Simulation summary

ordered GaTe0.5Se0.5 (space group R3m, rhombohedral), -0.75% isotropic strain within the (0001) plane | PBEsol+D3 | computed minimum direct band gap: 0.362 eV; vs lab value: GaTe0.5Se0.5 (alloy, monoclinic, C2/m): band gap = 1.8 eV (nanostructure, photoluminescence)
SrAl2HfO6 (space group R32, rhombohedral) | HSE06@PBE | computed minimum direct band gap: 5.504 eV